DFT results

tetragonal beryllium sulfide [P4/nmm, No. 129] was studied in HSE06+D3(BJ), where its calculated lowest direct band-gap energy E_dir equals 4.211 eV. tetragonal calcium fluoroberyllate [I4_1/a, No. 88] was studied in DFT-r2SCAN (remark: doubtful), where its harmonic mean of the directional hole effective masses equals 6.017 m0. rhombohedral CdAlPSe [R3m, No. 160] was studied in B3PW91, where its calculated band gap equals 2.7 eV. Within DFT-r2SCAN, 2H-SiC [P63mc] (+0.5% uniaxial strain along [11-20]) is found to have an a-axis lattice constant of 3.076 Å, a c-axis length of 5.045 Å, a ρ of 3.211 g/cc, a mean nearest-neighbour (NN) spacing of 1.883 Å, a minimum first-shell distance around Si of 1.883 Å and a distance from Si to its farthest first-shell neighbor of 1.897 Å. Experiment gives unstrained SiC (2H wurtzite, P63mc) a density of 3.2 g/cm³ (single crystal, X-ray density, X-ray diffraction). Experiment gives unstrained SiC (2H, P63mc) a = 3.076, c = 5.048 Å. Within DFT-PBEsol, In4NAs3 [P3m1] (at 3 GPa) is found to have a softest optical mode frequency at q = 0 (negative if unstable) of 26.50 cm-1. hexagonal KCaYF6 [P-6, No. 174] was studied in HISS, where its mean atomic volume equals 13 Å^3/atom. Within evGW0@r2SCAN, monoclinic magnesium metavanadate [C2/m, No. 12] (remark: doubtful: a label or description may not fit the structure that was computed) is found to have a calculated band gap of 5.4 eV. monoclinic Li2SiSe3 [Cc, No. 9] was studied in DFT (LDA) (remark: doubtful: it includes the strain energy of another functional's geometry), where its enthalpy of formation equals -0.9 eV per atom. Within DFT (LDA), orthorhombic HfTaSi [Fmmm, No. 69] is found to have an enthalpy of formation of -0.7 eV per atom. monoclinic AgGeNS [C2/c, No. 15] was studied in DFT-PBEsol, where its enthalpy of formation equals 0.2 eV per atom. CaMgAu2 [P4/mmm] was studied in DFT-PBEsol, where its mean atomic volume equals 20 Å^3/atom. Within DFT-r2SCAN, NiAs-type barium oxide (uniaxial [1-100] strain of -1.2%) is found to have a static ε_r of 23. When unstrained BaO (cubic) is measured, the static permittivity is 34 (at 1 MHz). WZn [P21/m] was studied in r2SCAN-L (remark: doubtful), where its average electron speed at the Fermi level equals 4.910 10⁵ m/s. rhombohedral Cd2Sc3InO8 [R-3m, No. 166] (under biaxial strain of -3.6% in the (0001) plane, other dimensions fixed) was studied in DFT-PBEsol (remark: without LO-TO splitting), where its maximum zone-center phonon frequency (no LO-TO splitting) equals 677 cm-1. WRh2Al3 [P4/mmm] was studied in DFT-HSE06 (remark: without LO-TO splitting), where its maximum zone-center phonon frequency (no LO-TO splitting) equals 416 cm-1. Within PET-OMAD-S (machine-learned potential), tetragonal BaSr3Ni4Si4 [I4mm, No. 107] (under biaxial strain of +2.25% in the (100) plane, other dimensions fixed) (remark: without LO-TO splitting) is found to have a maximum zone-center phonon frequency (no LO-TO splitting) of 356 cm-1. Within DD-r2SCANH, rhombohedral ZnCd4S2Se3 [R3m, No. 160] (biaxial ε_∥ = -2%, (0001) plane) is found to have a calculated lowest direct band-gap energy E_dir of 1.912 eV. orthorhombic Ge2N2O [Imm2, No. 44] (biaxial ε_∥ = +0.8%, (001) plane) was studied in DFT (LDA), where its mean atomic volume equals 14 Å^3/atom. When unstrained Ge2N2O (Cmc21) is measured, the volume is 13.68 Å³/atom (diffraction). orthorhombic WMoCuPt [Pmmm, No. 47] was studied in PET-OMAD-S (machine-learned potential), where its enthalpy of formation equals 0.0 eV per atom. Within DFT-PBEsol, tetragonal AgPbSeF [P4/nmm, No. 129] is found to have a static ε_r of 67. orthorhombic yttrium fluorosulfide [Pnma, No. 62] (biaxial ε_∥ = -1%, (001) plane) was studied in DFT-r2SCAN, where its mean atomic volume equals 20 Å^3/atom. In the lab, unstrained YSF (P63/mmc) shows a volume of 19.88 Å³/atom (diffraction). Within rVV10, trigonal Pt3S2Se4 [P3m1, No. 156] (with the lattice vectors of Sn3S2Se4) is found to have a mean nearest-neighbour (NN) spacing of 2.555 Å and an average of the 6 shortest interatomic distances from the Pt site of 2.561 Å. ScCo2Al [Fm-3m] was studied in DFT-r2SCAN, where its enthalpy of formation equals -0.5 eV per atom. Within DFT-PBEsol, orthorhombic TaWCo4 [Cmmm, No. 65] (with the lattice vectors of TaWMo4) is found to have a near-Fermi-level density of states (DOS, window half-width ≈ 0.2 eV) of 1.259 states/eV per atom, a spin polarization ratio near the Fermi energy of -48.56 % and a maximum site-projected spin moment of 1.042 μB.